{"formula": "Ti4SiC2S (11-20)", "sg": "P-6m2", "case": "thickness t = 6.2 Å", "xc": "DFT (r2SCAN)", "density of states within about 0.2 eV of the Fermi energy [states/eV per atom]": 0.650}
{"formula": "TlHg (110)", "sg": "Pm-3m", "case": "thickness t = 5.3 Å", "xc": "SG4", "density of states within about 0.2 eV of the Fermi energy [states/eV per atom]": 0.534}
{"formula": "SrAuBiSe3", "sg": "P21/m", "case": "(110) surface, 10.8 Å film", "xc": "DFT (r2SCAN)", "specific surface energy [J/m²]": 0.59}
{"formula": "CuLaBaS3 (010)", "sg": "P21/m", "case": "thickness t = 4.1 Å", "xc": "AM05", "remark": "doubtful: it includes the strain energy of another functional's geometry", "specific surface energy [J/m²]": 0.62}
{"formula": "Mg2Cd2Se3Te", "sg": "Cm", "case": "Tl substituting for Cd (next to 4 Se), 1 in 8", "xc": "DD-RSH-CAM", "remark": "doubtful: a hybrid seldom loses a moment, so this one has probably kept a false state from its start", "theoretical largest energy gap near the Fermi level [eV]": 1.490, "theoretical electronic gap between occupied and empty levels [eV]": 0.000, "M_tot per cell [μ_B]": 0.000, "largest local spin magnetic moment μ_spin [μ_B]": 0.000}
{"formula": "PdLaGe2Si", "sg": "I4mm", "xc": "HLE17", "density of states within about 0.2 eV of the Fermi energy [states/eV per atom]": 0.360}
{"formula": "Ga2Si2O7 (110)", "sg": "C2/m", "case": "thickness t = 4.8 Å", "xc": "hybrid DFT (HSE06)", "specific surface energy [J/m²]": 0.51}
{"formula": "MnLiCl3", "sg": "R-3", "xc": "r²SCANh", "largest local spin magnetic moment μ_spin [μ_B]": 4.548}
{"formula": "Al2Co2Si", "sg": "P-3m1", "xc": "optB86b-vdW", "density of states within about 0.4 eV of the Fermi energy [states/eV per atom]": 0.582}
{"formula": "Zr2ZnSi", "sg": "C2", "case": "Nb substituting for Zr (next to 3 Si and 4 Zn), 1 in 14", "xc": "r²SCAN+rVV10", "density of states within about 0.4 eV of the Fermi energy [states/eV per atom]": 0.577}
{"formula": "Al5InSb6", "sg": "Pm", "xc": "DFT-PBEsol", "unit-cell edge length a [Å]": 7.620, "length of lattice vector b [Å]": 4.407, "cell parameter along the c axis [Å]": 10.77}
{"formula": "FeTlS2", "sg": "C2/m", "measured": "volume = 23.69 Å³/atom (diffraction)", "xc": "MACE-MPA-0 (machine-learned potential)", "remark": "not the ground state", "V/N [Å³/atom]": 23.9}
{"formula": "Th2S3-type Ti2O3", "sg": "Pnma", "case": "Pb incorporated on the Ti sublattice (site 2 of 2), substitution level 1/16", "xc": "optB88-vdW", "remark": "doubtful: it includes the strain energy of another functional's geometry", "substitution energy E_sub [eV]": 7.90}
{"formula": "Ge2SeTe (010)", "sg": "Cm", "case": "thickness t = 8.1 Å", "xc": "vdW-DF3-opt2", "theoretical minimum vertical band gap [eV]": 0.957}
{"formula": "InAl5As3Sb3", "sg": "P3m1", "case": "S substituting for Sb (site 3 of 3), 1 in 9", "xc": "rMS-RPBEl", "substitution energy E_sub [eV]": -0.16}
{"formula": "Cd2GeSe4 (101)", "sg": "I-42m", "case": "thickness t = 10.5 Å", "xc": "hybrid DFT (HSE06)", "ionisation energy [eV]": 6.43}